Simulation summary

Compound  Symmetry  Case  Method  Remark  Result  experiment
antifluorite Li2Se  Fm-3m  (111) surface, 10.3 Å film  PBE+D3  -  electron affinity 1.31 eV  -
alpha-germanium telluride  R3m  (11-20)-oriented surface, t_film = 10.4 Å  PW91  -  electron affinity 4.25 eV  GeTe (R3m): electron affinity = 4.2 eV (2e+20 carriers per cm³, from Al-Al2O3-GeTe junction, tunnelling)
strontium digallide (SrGa2)  P6/mmm  -  PBEsol  -  density of states within about 0.4 eV of the Fermi energy 0.464 states/eV per atom  -
TiIn  P4/mmm  -  PBEsol  -  density of states within about 0.2 eV of the Fermi energy 0.790 states/eV per atom; mean magnitude of the group velocity on the Fermi surface 3.710 10⁵ m/s  -
cinnabar-phase cadmium telluride  -  Br_Te, sublattice concentration 1/12  PET-OMat-S+D3(BJ) (machine-learned potential)  -  energy of substitution -0.63 eV  -
InAl3O6  R3  -  r2SCAN+D3(BJ)-ATM  -  theoretical largest eigenvalue gap in the neighborhood of the Fermi level 4.555 eV; theoretical gap between the highest occupied and lowest unoccupied levels 4.555 eV  -
CuSnO2  P4mm  sheet, 2-layer  LDA  -  cleavage energy 0.48 J m⁻²  -
Al3Ag2Co  P3m1  Cd_Al (site 3 of 3), sublattice concentration 1/12  PBE  -  density of states within about 0.4 eV of the Fermi energy 0.468 states/eV per atom; spin polarization near E_F -19.41 %; total spin moment per cell 2.845 Bohr magnetons; largest on-site spin moment 0.732 Bohr magnetons  -
marcasite-type osmium diphosphide  Pnnm  (010)-oriented surface, t_film = 5.9 Å  PBE  -  VBM depth below vacuum 5.09 eV  -
In2Al3Sb2As3  Cm  Te substituting for Sb (next to 1 Al and 3 In), 1 in 6  revTPSS  doubtful: it includes the strain energy of another functional's geometry  energy of substitution -0.01 eV  -
Al2InGa3P6  Cm  -  r2SCAN  -  formation energy per atom -0.36 eV atom⁻¹  -
Hf3SSe2Te3  Cm  -  vdW-DF-cx  -  density of states within about 0.2 eV of the Fermi energy 0.187 states/eV per atom  -
Sn2NaAs2  R-3m  Pb_As, sublattice concentration 1/14  PBE  -  unit cell dimension a 4.116 angstrom; unit cell dimension c 27.83 angstrom; ⟨d⟩ from the doped site to its 3 NNs 2.975 angstrom; lattice volume change on a per-atom basis 1.922 %  -
Hg2Mg  I4/mmm  (100)-oriented surface, t_film = 5.9 Å  PBE  -  nearest-neighbor distance averaged over all atoms 2.963 angstrom; film thickness (nucleus to nucleus) 4.253 angstrom; minimum interatomic distance 2.907 angstrom  -
PtIrO4  P-421m  (100)-oriented surface, t_film = 9.1 Å  PBEsol  -  density of states within about 0.2 eV of the Fermi energy 0.589 states/eV per atom  -
Mn3Ir  P63/mmc  (10-10) surface, 8.9 Å film  WC  doubtful  theoretical band-gap energy 0.00 eV  bulk Mn3Ir (L12 (AuCu3 type), Pm-3m): band gap = 0 eV (metallic, no gap)
TiMg2GeO6  R3  -  MACE-MPA-0 (machine-learned potential)  -  cell volume per atom 10.4 A^3/atom  -
Hf3Sr2BaO9  P4/mmm  P_O (site 2 of 4), sublattice concentration 1/18  PBEsol  -  unit cell dimension a 4.114 angstrom; unit cell dimension c 12.89 angstrom; ⟨d⟩ from the doped site to its 2 NNs 2.508 angstrom; lattice volume change on a per-atom basis 4.324 %  -
3R-WS2  R3m  Sb substituting for S (site 1 of 2), 12.5% Sb  PBE+D3(BJ)  -  unit cell dimension a 3.191 angstrom; ⟨d⟩ from the doped site to its 3 NNs 2.749 angstrom; lattice volume change on a per-atom basis 2.658 %  -
MoSSe  P-6m2  -  PBE+D2  -  theoretical largest eigenvalue gap in the neighborhood of the Fermi level 0.664 eV; theoretical gap between the highest occupied and lowest unoccupied levels 0.664 eV  MoSSe (Janus 1H monolayer, P3m1): optical gap = 1.75 eV (monolayer, 77 K, photoluminescence)
ordered In0.25Al0.75As  I4/mmm  (100)-oriented surface, t_film = 5.4 Å  LDA  doubtful: it includes the strain energy of another functional's geometry  surface energy σ 0.50 J m⁻²  -
rutile magnesium fluoride  -  -  GW (G0W0@PBEsol)  -  theoretical band-gap energy 11.43 eV  optical gap = 11.8 eV (single crystal)
AlGa2P2As  P3m1  -  PET-OMat-S (machine-learned potential)  -  formation energy per atom -0.44 eV atom⁻¹  -
AlNbHfC  P-3m1  neutral V_Al, supercell of 32 atoms  r2SCAN  -  mean radial displacement of the defect's first coordination shell (positive outward) -0.009 angstrom; largest displacement of a host atom 0.090 angstrom  -